DFT results

cubic LaGaO3 (lanthanum gallium oxide) in Pm-3m by HSE06+D3 → calculated smallest direct gap 5.034 eV [measured: LaGaO3 (Pnma): band gap 4.4 eV]